Simulation summary

Within rVV10, Bi2GeSb2Te7 in P3m1, No. 156 (remark: doubtful: the gap is so narrow that the bands may be inverted) is found to have an electron effective mass of 0.11 m_e.

Within r2SCAN, Li4Mn3Nb3O16Te2 in Cm, No. 8 (-1.2% uniaxial strain along [010]) (remark: not the ground state) is found to have a largest spin moment on one atom of 4.116 μB, an energy relative to the unstrained cell of 4.773 meV/atom and a uniaxial stress, positive in tension of -1.073 GPa.

Within PET-OMAD-S (machine-learned potential), ordered Zn0.25Hg0.75S in Cm, No. 8 is found to have a volume of 23.6 Å³/atom.

Fe3PtPd4Ni4 in Pmm2 (+1.5% shear strain between [100] and [010]) was studied in MACE-MPA-0 (machine-learned potential), where its energy relative to the unstrained cell equals 1.019 meV/atom and its shear stress equals 1.638 GPa.

Within rev-vdW-DF2, GaSe (gallium selenide) in C2/m, No. 12 is found to have a volume of 24.9 Å³/atom. Experiment gives GaSe (P63/mmc) a volume of 24.13 Å³/atom (diffraction).

Within LDA, α-germanium telluride in R3m, No. 160 (+1.6% biaxial strain in the (11-20) plane) is found to have a lowest optical phonon at the zone centre (negative if imaginary) of 86.41 cm⁻¹.

Cu2O in Pn-3m (+2.4% biaxial strain in the (001) plane, other dimensions held) was studied in MACE-MPA-0 (machine-learned potential), where its energy relative to the unstrained cell equals 10.36 meV/atom and its mean in-plane stress, positive in tension equals 4.927 GPa.

Nb4MoN5 in R-3m (at 20 GPa) was studied in PBEsol, where its lattice constant a equals 3.043 Å, its lattice constant c equals 36.81 Å, its density equals 9.069 g/cm³, its mean distance to the nearest neighbour equals 2.138 Å, its shortest distance from N to its first shell of neighbours equals 2.124 Å and its longest distance from N to its first shell of neighbours equals 2.160 Å.

Within PBE, ordered PbZr0.5Ti0.5O3 in I4mm, No. 107 (+1% uniaxial strain along [100]) is found to have an energy relative to the unstrained cell of 0.623 meV/atom and a uniaxial stress, positive in tension of 1.401 GPa.

Within PET-MAD-S 1.6 (machine-learned potential), AuCd4 in Ccce is found to have a formation energy of -0.05 eV/atom.

Within MACE-MPA-0 (machine-learned potential), BiPO2Se2 in Cmmm is found to have a volume of 19.4 Å³/atom.

MgO8SnV2 in Amm2, No. 38 was studied in PBEsol (remark: doubtful), where its hole mass (harmonic mean over directions) equals 1.466 m_e.